HSE06 gives Cd3AsClI2 [Pm] (on the lattice of Cd3SbClI2) an average distance from each atom to its closest neighbor of 2.710 angstrom and a mean distance d$_{avg}$ of the 4 nearest atoms from the As site of 2.625 angstrom.
HLE16 gives ordered Cd$_{0.25}$Zn$_{0.75}$S$_{0.75}$Se$_{0.25}$ [P3m1] a directional harmonic mean hole mass ⟨1/m$_{h}$*⟩⁻¹ of 0.601 m₀.
r2SCAN gives K2CaCdBi2 [P-4m2] an average volume per atom of 36.5 Å³ per atom.
r2SCAN gives ordered Y$_{2}$Se$_{0.5}$S$_{1.5}$Te [C2] an electron effective mass of 0.42 m₀.
PBEsol gives Pb4Hg2Se3Te3 [Cm] a density ρ of 8.884 g/cm³, an average distance from each atom to its closest neighbor of 2.952 angstrom, a cell length a of 14.23 angstrom, a lattice constant b of 4.390 angstrom, a unit cell dimension c of 12.15 angstrom and a conventional unit-cell parameter β of 114.4 degrees.
LDA+SOC predicts that CsCuC2 [P4/mmm] has a softest optical mode frequency at q = 0 (negative if unstable) of 20.59 cm-1.
PBEsol+DMFT predicts that the Pt-Pd-Co-Ni compound PtPdCo$_{3}$Ni [R3m] has a largest lasting magnetic moment of any d shell in the paramagnetic regime of 1.307 Bohr magnetons, a max. instantaneous d moment of 1.768 Bohr magnetons and a mass enhancement m*/m of 3.093.
rev-vdW-DF2 predicts that PbSTe [P63mc] (on the lattice of SnSTe) has a softest optical mode frequency at q = 0 (negative if unstable) of -37.84 cm-1.
PBEsol predicts that the Au-Ag-In-Sn compound Au$_{2}$Ag$_{2}$In$_{3}$Sn$_{5}$ [Fmm2] has a calculated energy band gap of 0.00 eV.
PBEsol gives Fr2Li3I5 [C2/m] an average volume per atom of 38.3 Å³ per atom.
MACE-MPA-0 (machine-learned potential) predicts that the potassium cadmium titanium oxide K$_{2}$CdTiO$_{4}$ [I$\bar{4}$] (remark: doubtful: it relaxed to a cell whose proportions differ from the given one's by over 8%) has an average volume per atom of 18.6 Å³ per atom.
HSE06 predicts that the bismuth vanadium oxide BiVO$_{4}$ [I4$_{1}$/a] (in the YVO$_{4}$ lattice) has a calculated lowest direct bandgap of 3.179 eV.
HISS gives NiWO4 [P2/c] (+3% biaxial strain in the (100) plane) (remark: not the ground state) a calculated energy band gap of 4.55 eV. Experimentally, NiWO4 (P2/c) has an optical gap of 3.0 eV (from a Tauc plot that assumes an indirect gap, at room temperature, by optical absorption, on a platelet of compacted powder).
r2SCAN gives Sn$_{2}$HgSe$_{2}$Te [P3m1] an electronic DOS in a window of about ±0.2 eV centered on the Fermi energy of 0.288 states/eV per atom.
r2SCAN predicts that the potassium lanthanum titanium oxide KLaTi$_{2}$O$_{6}$ [C2/m] (-1% uniaxial deformation along [010]) has a softest optical mode frequency at q = 0 (negative if unstable) of 41.17 cm-1, a relative permittivity ε$_{r}$ (electronic contribution, averaged over directions) of 3.498 and a long-wavelength index of refraction (isotropic average) of 1.870.
PBEsol gives the Ti-V-Sn compound TiV$_{5}$Sn$_{2}$ [P$\bar{4}$m2] a softest optical mode frequency at q = 0 (negative if unstable) of 80.00 cm-1.
HSE06 predicts that the strontium tin lead silicide Sr$_{2}$SnPbSi [Pm] (+2.4% biaxial strain parallel to (010)) has an electronic DOS in a window of about ±0.2 eV centered on the Fermi energy of 0.360 states/eV per atom, an E$_{strained}$ − E$_{unstrained}$ of 10.46 meV atom⁻¹ and a mean in-plane stress σ$_{∥}$ (positive = tensile) of 2.044 GPa.
LDA predicts that the yttrium rhodium silicide Y$_{2}$Rh$_{3}$Si [R$\bar{3}$m] has an enthalpy of formation of -1.00 eV/atom.
PET-OMAD-S (machine-learned potential) gives ordered Ti$_{0.25}$Zr$_{0.75}$ [Pmm2] an average volume per atom of 21.1 Å³ per atom.
r2SCAN predicts that GaCsNH [P3m1] (remark: doubtful) has an electron effective mass of 0.46 m₀.
WC gives ordered In$_{2}$Si$_{0.5}$Ge$_{1.5}$O$_{7}$ [R$\bar{3}$m] (remark: doubtful: it includes the strain energy of another functional's geometry) an enthalpy of formation of -1.90 eV/atom.
LDA predicts that SnKBrI$_{2}$ [P2$_{1}$/m] has an average volume per atom of 33.5 Å³ per atom.
HSE06 predicts that Na2GeBrCl3 [Amm2] (remark: doubtful: the cell and its end members may not have kept one structure) has a mixing energy relative to Na$_{2}$GeBr$_{4}$ and Na$_{2}$GeCl$_{4}$ in the Cmmm structure of -4.919 meV atom⁻¹.
r2SCAN predicts that the hafnium zirconium lead oxide HfZr$_{2}$PbO$_{8}$ [I$\bar{4}$2m] has a calculated energy band gap of 2.66 eV.